PbGeS₂ (space group P2₁/m) was studied in rev-vdW-DF2, where its ΔE_f equals -0.42 eV atom⁻¹.
Within r²SCAN, Tl4BSe2SCl (space group Cm) is found to have a ΔE_f of -0.57 eV atom⁻¹.
La₃SiBr₃ (space group Pm-3m) was studied in r2SCAN+rVV10, where its ΔE_f equals -1.65 eV atom⁻¹.
Within r²SCAN, NaMo6Se2S6 (space group R-3) (no spin) is found to have a ΔE_f of -0.82 eV atom⁻¹.
V₂TcOs (space group Fm-3m) was studied in r²SCAN, where its ΔE_f equals -0.42 eV atom⁻¹.
ThBiSb (space group I4/mmm) was studied in r2SCAN+rVV10, where its ΔE_f equals -0.81 eV atom⁻¹.
Within r2SCAN+rVV10, Rb₄CdBr₆ (space group R-3c) is found to have a ΔE_f of -1.76 eV atom⁻¹. When it is measured, the formation enthalpy is -1920 kJ/mol, or -1.81 eV per atom (by solution calorimetry).
Within r²SCAN, Ta₂B (space group I4/mcm) is found to have a ΔE_f of -0.59 eV atom⁻¹.
Within r2SCAN+rVV10, Zr2PbC (space group P63/mmc) is found to have a ΔE_f of -0.82 eV atom⁻¹.
Within rev-vdW-DF2, Si₂Se₃Cl₂ (space group Amm2) is found to have a ΔE_f of -0.72 eV atom⁻¹.
PbO (space group Pbcm) was studied in HSE06, where its ΔE_f equals -1.03 eV atom⁻¹. In experiments on it, the formation enthalpy is -52.07 kcal/mol, or -1.129 eV/atom (yellow, I).
β-CsSnI₃ was studied in r²SCAN, where its ΔE_f equals -1.06 eV atom⁻¹.
Within r²SCAN, TaRhP₂ (space group P6₃/mmc) is found to have a ΔE_f of -0.80 eV atom⁻¹.
Within r2SCAN+rVV10, NaAgO₂ (space group Pnma) is found to have a ΔE_f of -0.77 eV atom⁻¹.
Within r2SCAN+rVV10, CdTi₂O₅ (space group Cmcm) is found to have a ΔE_f of -2.83 eV atom⁻¹.
Within r²SCAN, TlC₄N₃ (space group P-1) is found to have a ΔE_f of 0.38 eV atom⁻¹.